First-principles data

formula & symmetry & case & functional & average volume per atom [A^3/atom] & experiment \\
\hline
CeLaCd3Pb3 & P-4m2 & -1.2% biaxial strain in the (100) plane & r²SCAN & 26.8 & - \\
MoS$_3$Sr & #221 & at 6 GPa & HSE06 & 20.0 & - \\
AlMg$_2$Pd & #123 & -3.6% uniaxial strain along [100] & GGA-PBEsol & 16.6 & - \\
A15 niobium-germanium & #223 & -1% biaxial strain in the (111) plane & GGA-PBEsol & 16.4 & unstrained Nb3Ge (Pm-3n): volume = 17.25 Å³/atom (diffraction) \\
Ge$_2$STe$_3$Zn$_2$ & #123 & - & SevenNet-0 (machine-learned potential) & 24.3 & - \\
C$_5$TaTi$_4$ & #87 & at 15 GPa & r²SCAN & 9.9 & - \\
AgTi & #123 & - & rev-vdW-DF2 & 16.6 & volume = 17.17 Å³/atom (diffraction) \\
C$_3$Mo$_2$V$_2$ & #160 & at 12 GPa & r²SCAN & 10.1 & - \\
AgIn$_2$LiSe$_4$ & #82 & - & r²SCAN & 27.2 & - \\
Ga$_2$Po$_4$Zn & #5 & - & PET-MAD-S 1.6 (machine-learned potential) & 33.0 & - \\
GeIn$_4$O$_{14}$Si$_3$ & #166 & - & HSE06 & 9.7 & - \\
Na2SiMoN4 & I-4 & - & r²SCAN & 13.5 & - \\
chalcopyrite silver aluminium sulfide & - & at 2 GPa & MACE-MPA-0+D3(BJ) (machine-learned potential) & 20.3 & AgAlS2 (I-42d) at ambient pressure: volume = 20.80 Å³/atom (diffraction) \\
Li3Y3Pd2PtSi3 & Cm & Imm2 order & GGA-PBEsol & 16.2 & - \\
strontium iodide (SrI$_2$) & #194 & - & AM05 & 36.3 & SrI2 (Pbca): volume = 41.18 Å³/atom (diffraction) \\
CuO$_7$S$_2$ & #2 & - & CHGNet 0.3.0 (machine-learned potential) & 14.3 & - \\
bismuth(III) selenide (Bi$_2$Se$_3$) & #12 & at 1 GPa & rev-vdW-DF2 & 27.4 & Bi2Se3 (R-3m) at ambient pressure: volume = 28.38 Å³/atom (diffraction) \\
CdCs$_2$Se$_3$SnTe & #36 & - & GGA-PBEsol & 33.8 & - \\
Hf$_3$In$_3$IrPd & #174 & - & r²SCAN & 19.9 & - \\
HfSc$_2$Zn$_6$Zr$_3$ & #107 & -1% biaxial strain in the (001) plane & r²SCAN & 18.1 & - \\
CsHgSe$_3$Y & #63 & +0.75% uniaxial strain along [010] & HSE06 & 32.3 & unstrained CsHgSe3Y (Cmcm): volume = 30.65 Å³/atom (153 K, diffraction) \\
Co$_4$Mn$_2$Pt$_3$ & #12 & -3.6% biaxial strain in the (001) plane & GGA-PBEsol & 12.0 & - \\
15R-zinc sulphide & - & -0.75% uniaxial strain along [0001] & PET-OMat-S (machine-learned potential) & 20.1 & unstrained ZnS (15-layer polytype, R3m): volume = 19.85 Å³/atom (diffraction) \\
AgH$_4$NSe$_4$W & #82 & - & r2SCAN+D3(BJ) & 18.2 & - \\